Crystal; Symmetry; Case; Method; Vacuum work function [eV]; measured
hexagonal GaMn2Ni3; P6_3/mmc, hexagonal; (10-10) surface; r2SCAN meta-GGA; 4.28; -
trigonal NiPt2Sc3; P-3m1, trigonal; (10-11) surface, no spin; r2SCAN meta-GGA; 3.38; -
NiAs-type PtSn; P6_3/mmc, hexagonal; (20-21) surface; r2SCAN meta-GGA; 4.57; -
B2 nickel monoaluminide; Pm-3m, cubic; (110) surface, no spin; r2SCAN meta-GGA; 4.84; work function = 4.81 eV (CsCl structure (B2), (110) face, photoemission low-energy cutoff)
monoclinic Fe8Ga; C2/m, monoclinic; (60-1) surface; r2SCAN meta-GGA; 4.79; -
orthorhombic Al6Ni5; Immm, orthorhombic; (123) surface, no spin; r2SCAN meta-GGA; 4.77; -
hexagonal AsIrLiP; P6_3mc, hexagonal; (10-10) surface; r2SCAN meta-GGA; 3.84; -
cubic B6GaGe2Ni20; Fm-3m, cubic; (100) surface, no spin; r2SCAN meta-GGA; 4.84; -
rhombohedral Ni3Sc; R-3m, rhombohedral; (0001) surface; r2SCAN meta-GGA; 3.30; -
orthorhombic FePRe; Pnma, orthorhombic; (011) surface, no spin; r2SCAN meta-GGA; 4.71; -
monoclinic cobalt diantimonide; -; (11-1) surface, no spin; r2SCAN meta-GGA; 4.69; -
orthorhombic Ga2MgRh; Cmcm, orthorhombic; (010) surface; r2SCAN meta-GGA; 3.77; -